Compound	Space group	System	Functional	Remark	Result	experimental value
tetragonal ordered GaP0.25As0.25Sb0.5	No. 82	-	LDA	-	ΔH_f -0.22 eV per atom	-
ordered Sn0.5Si0.5SSe	-	atomically thin sheet	GGA-PBEsol	-	calculated band gap E_g 0.00 eV	-
trigonal Fe2MnNi9	No. 164	-0.75% (0001) biaxial strain	GGA-PBEsol	-	strain along the (0001) plane normal 0.425 %	-
hexagonal InO2Ta	No. 187	-	r2SCAN+rVV10	-	mean atomic volume 13.5 Å3/atom	-
tetragonal C2MoSi	No. 115	(001)-plane biaxial strain: +3%, cell clamped out of plane	LDA	-	calculated band gap E_g 0.00 eV	-
monoclinic AlB3N3P	No. 8	+1% (001) biaxial strain	GGA-PBEsol	-	longest N–neighbour distance in the first coordination sphere 1.594 Å; strain along the (001) plane normal -0.424 %	-
BN	P-6m2	at 4 GPa	rVV10	-	cell length a 2.507 Å; unit cell dimension c 6.165 Å; crystal density 2.456 g/cc; mean NN distance 1.448 Å; shortest center-to-vertex distance in the B coordination polyhedron 1.448 Å; longest B–neighbour distance in the first coordination sphere 1.448 Å	BN (cubic (c-BN), F-43m) at ambient pressure: density 3.49 g/cm³; BN (α, hexagonal, P-6m2) at ambient pressure: a = 2.504, c = 6.661 Å
GeSiO4	C2221	-1% uniaxial strain along [001]	PET-OMat-S (machine-learned potential)	-	mean atomic volume 15.2 Å3/atom	-
Nb5Cu4Si4	I4/m	+1% biaxial strain in the (001) plane	LDA	-	N(E) within ~0.4 eV of E_F 0.362 states/eV per atom	-
GeBi2Se2Te2	Imm2	-	GGA-PBE	doubtful: it includes the strain energy of another functional's geometry	ΔH_f -0.12 eV per atom	-
Sn3Se2Te	P-3m1	+0.75% biaxial strain in the (0001) plane	GGA-PBE	without LO-TO splitting	highest phonon wavenumber at q = 0 (without LO–TO splitting) 144 cm^-1	-
monoclinic Nb3O8Ti	No. 12	-1.5% (001) biaxial strain	GGA-PBE	-	N(E) within ~0.4 eV of E_F 0.514 states/eV per atom; spin polarisation in the vicinity of the Fermi level 2.38 %; strain energy 4.251 meV atom⁻¹; average in-plane normal stress (+ tensile, − compressive) -3.634 GPa	-
orthorhombic ordered Ba0.5Sr0.5ZrO3	No. 25	-	r²SCAN	-	calculated lowest direct bandgap 4.130 eV	-
Na3LiFe4O8	P1	-	HSE	-	magnetic moment per atom 0.00 Bohr magnetons per atom	-
ferroelectric LiO3Ta	-	under uniaxial strain of -0.8% in the [0001] direction	GGA-PBEsol	-	mean atomic volume 10.5 Å3/atom	unstrained LiO3Ta (R3c): volume 10.57 Å³/atom (293 K, diffraction)
rhombohedral As2NaSn2	No. 166	-	r²SCAN	-	mean atomic volume 25.9 Å3/atom	volume 25.55 Å³/atom (diffraction)
Br6SnZn	-	atomically thin sheet, in-plane strain: +1%, biaxial	GGA-PBEsol	doubtful	harmonic average of the effective mass of holes over crystal directions 2.563 m₀	-
tetragonal LaMnPS	No. 129	12 GPa	MACE-MPA-0 (machine-learned potential)	doubtful: it relaxed to a cell whose proportions differ from the given one's by over 8%	mean atomic volume 16.8 Å3/atom	-
MgSnN2	P3m1	-	PET-OMat-S (machine-learned potential)	-	G_VRH 59.48 GPa; Hill Young's modulus E_H 151.4 GPa; elastic stiffness c11 207.8 GPa; elastic stiffness c12 81.37 GPa; elastic stiffness c13 57.63 GPa; elastic stiffness c33 194.0 GPa	-
monoclinic LuNbO4	No. 4	-	HSE06@PBE	-	calculated band gap E_g 4.91 eV	-
tetragonal AuBaFTe	No. 129	-	PET-MAD-S 1.6+D3(BJ) (machine-learned potential)	-	lowest zone-centre optic mode frequency (negative when imaginary) -31.15 cm^-1	-
V2Sn2S7Se	P3m1	-	PET-OMat-S+D3(BJ) (machine-learned potential)	-	ΔH_f -0.64 eV per atom	-
Al2NCl	-	sheet, +0.75% biaxial strain in its plane	GGA-PBE	-	mean NN distance 1.957 Å; thickness between the outermost atoms 5.702 Å; shortest center-to-vertex distance in the N coordination polyhedron 1.829 Å; longest N–neighbour distance in the first coordination sphere 1.843 Å	-
Ga2Al2GeO8	Cm	+2% uniaxial strain along [001], other dimensions held	GGA-PBEsol	-	strain energy 3.870 meV atom⁻¹; uniaxial stress (+ tensile, − compressive) 6.318 GPa	-
cubic O3SnSr	No. 221	20 GPa	MACE-MPA-0 (machine-learned potential)	without LO-TO splitting	highest phonon wavenumber at q = 0 (without LO–TO splitting) 827 cm^-1	-
CuAu-ordered Ga2AsP	P-4m2	+1% biaxial strain in the (001) plane	SevenNet-l3i5 (machine-learned potential)	-	strain energy 1.399 meV atom⁻¹; average in-plane normal stress (+ tensile, − compressive) 0.992 GPa	-
tetragonal MgO2Sn	No. 99	-	LDA	-	calculated band gap E_g 1.43 eV	-
RbCoCrF6	C2/m	-	PBE+U	-	mean atomic volume 16.0 Å3/atom	-
monoclinic GaN4Sc2Y	No. 8	in the unit cell of YSc2InN4	GGA-PBEsol	-	mean NN distance 2.237 Å; average distance from the Ga site to its 6 nearest neighbors 2.255 Å	-
HfMoN	Pm	-	r²SCAN	-	N(E) within ~0.4 eV of E_F 0.463 states/eV per atom	-
trigonal NiPdPt	No. 156	in the unit cell of CoPtNi	GGA-PBEsol	-	intraband plasma energy for polarisation parallel to the c axis 6.977 eV; (ρλ)_avg over directions 4.447 10⁻¹⁶ Ω m²; basal-plane resistivity scaling figure of merit (ρ_0λ) 4.253 10⁻¹⁶ Ω m²; ρλ figure of merit for c-axis transport 4.891 10⁻¹⁶ Ω m²	-
rhombohedral CNNbTa	No. 160	+1% (10-10) biaxial strain	PET-OMat-S (machine-learned potential)	-	mean atomic volume 11.4 Å3/atom	-